Simulation summary

crystal; symmetry; system; theory; remark; result; lab value
rhombohedral MnHfF6; R-3; -; r²SCAN; doubtful: it includes the strain energy of another functional's geometry; heat of formation -3.59 eV/atom; -
rhombohedral YFe3; R-3m; -; PBEsol; -; V/N 14.2 Å^3/atom; -
MgMn2Cl6; C2/m; -; rVV10; not the ground state; electron effective mass m* 1.83 mₑ; -
hexagonal TiO; P-62m; -; PBEsol+DMFT; -; "largest long-lived d-shell local moment in the paramagnetic state 0.045 Bohr magnetons; largest instantaneous d-shell moment m_inst 1.475 Bohr magnetons; mass enhancement factor 1.219"; -
monoclinic LaInCu2Te4; P2/m; -; PET-OMat-S (machine-learned potential); -; heat of formation -0.54 eV/atom; -
rhombohedral KCoO2; R-3m; -; PBEsol; -; compression modulus 145 GPa; -
tetragonal Ir2PtNi; P4/mmm; -; optB88-vdW; doubtful: it includes the strain energy of another functional's geometry; energy relative to the I-4m2 phase 69.46 meV per atom; -
Sn2SeTe; -; free-standing 2D crystal, biaxial in-plane strain ε = +1%; LAK; doubtful: it relaxed to a cell whose proportions differ from the given one's by over 8%; "hole eff. mass (directional harmonic avg.) 0.877 mₑ; strain-induced change in total energy 0.854 meV per atom; mean in-plane stress (σ_xx + σ_yy)/2 (negative in compression) 0.304 N/m"; -
tetragonal Ba2CuCd4Al3; P-4m2; -; PBEsol; -; V/N 24.4 Å^3/atom; -
monoclinic In2SnGeSe4; P2/m; -; r²SCAN; -; heat of formation -0.38 eV/atom; -
orthorhombic AuLi2; Pnma; -; HSE06; doubtful: it includes the strain energy of another functional's geometry; heat of formation -0.43 eV/atom; -
trigonal CsKNaP; P-3m1; -; LDA; doubtful; hole eff. mass (directional harmonic avg.) 2.710 mₑ; -
trigonal KMoOsO6; P312; at the lattice parameters of KCrOsO6; SCAN; -; calculated energy gap 0.48 eV; -
orthorhombic In3BAs2Sb2; Pmm2; -; PBEsol; -; heat of formation 0.17 eV/atom; -
orthorhombic Mg4GaPb; Imma; -; MACE-MPA-0 (machine-learned potential); -; compression modulus 37 GPa; -
triclinic C4H5N3O2; P1; pressurized to 4 GPa; rVV10; doubtful: it relaxed to a cell whose proportions differ from the given one's by over 8%; hole eff. mass (directional harmonic avg.) 1.161 mₑ; -
rock-salt CdS; Fm-3m; at 2.5 GPa; r2SCANh; -; calculated E_g^dir 3.168 eV; CdS (P63mc) at ambient pressure: band gap = 2.42 eV (bulk)
cubic Ta6PdGa; Pm-3; -; r²SCAN; -; N(E) within ~0.2 eV of E_F 1.349 states/eV per atom; -
TaWGe; P-62m; -; LDA; doubtful: it includes the strain energy of another functional's geometry; heat of formation -0.18 eV/atom; -
tetragonal Fe3Ni5; P4/mmm; pressurized to 6 GPa; r²SCAN; -; "a-axis length 2.477 angstrom; lattice parameter c 13.93 angstrom; theoretical density 8.961 g/cm^3; avg. NN distance r_NN 2.460 angstrom; smallest first-neighbour distance of iron 2.473 angstrom; longest Fe bond length in the first coordination shell 2.481 angstrom"; -
C12H8O4S4; C2221; +1.2% biaxial strain in the (001) plane; r2SCAN+D3(BJ)-ATM; -; V/N 11.1 Å^3/atom; unstrained C12H8O4S4 (C2221): volume = 11.22 Å³/atom (293 K, diffraction)
monoclinic W2As3; C2/m; -; PBEsol; -; V/N 17.1 Å^3/atom; -
SrLaAlO4; I4mm; -; HSE06; doubtful; hole eff. mass (directional harmonic avg.) 1.724 mₑ; -
rhombohedral LuCuAl4Ge2; R-3m; -; HSE06; -; calculated energy gap 0.00 eV; -
monoclinic C5H10N2O6; P21; pressurized to 2 GPa; M06-2X; -; calculated E_g^dir 9.615 eV; -
LiAlO2; Aem2; -; rigid-ion Morse (force field); -; energy relative to the I-42d ordering 62.08 meV per atom; -
rhombohedral C5N4; R3c; pressurized to 3 GPa; PET-OMat-S+D3(BJ) (machine-learned potential); -; V/N 12.0 Å^3/atom; -
alpha-tetrathiafulvalene (C6H4S4); P21/c; at 1 GPa; rVV10; -; calculated E_g^dir 1.117 eV; -
Ta3Co3Cu4; P3m1; -; PBEsol; -; "N(E) within ~0.2 eV of E_F 0.939 states/eV per atom; spin polarization around the Fermi energy -39.76 %; largest atomic spin magnetic moment 1.692 Bohr magnetons"; -
cubic Y2AuMg; Fm-3m; -; PBEsol; -; compression modulus 68 GPa; -
δ-GaSe; P63mc; +1.2% [11-20]/[0001] shear strain; r2SCAN+D3(BJ); -; "hole eff. mass (directional harmonic avg.) 0.309 mₑ; strain-induced change in total energy 0.128 meV per atom; stress in shear 0.133 GPa"; GaSe (P63mc): hole mass = 1.33 m_e (film, 2 layers, in the basal plane, room-temperature ARPES)
Mn3AlB4; Pmmm; +1% biaxial strain in the (001) plane; r2SCAN+rVV10; -; "N(E) within ~0.2 eV of E_F 0.528 states/eV per atom; spin polarization around the Fermi energy -48.20 %; largest atomic spin magnetic moment 2.548 Bohr magnetons"; -